Calculated properties

| Compound | Symmetry | Theory | Remark | Result | measured |
|---|---|---|---|---|---|
| β-TaNO | P21/c | r²SCAN | - | volume 11 Å³/atom | volume = 10.66 Å³/atom (diffraction) |
| As1 Br1 Ca1 Cd1 | P-6m2 | GGA-PBEsol | doubtful | shear modulus (Hill average) 10.46 GPa; Young's modulus (Hill average) 28.85 GPa; elastic constant C11 59.97 GPa; elastic constant C12 50.52 GPa; elastic constant C13 11.22 GPa; elastic constant C33 89.81 GPa | - |
| CdSn2ZnO4 | P4mm | SevenNet-0+D3(BJ) (machine-learned potential) | - | formation energy -1.1 eV/atom | - |
| Ge5 Sn7 | P3m1 | MACE-MPA-0 (machine-learned potential) | - | elastic constant C44 11.85 GPa; Poisson's ratio (Hill average) 0.348; Vickers hardness (empirical estimate) 2.255 GPa; longitudinal speed of sound in a polycrystal 3.424 km/s; transverse speed of sound in a polycrystal 1.651 km/s; elastic Debye temperature 177.5 K | - |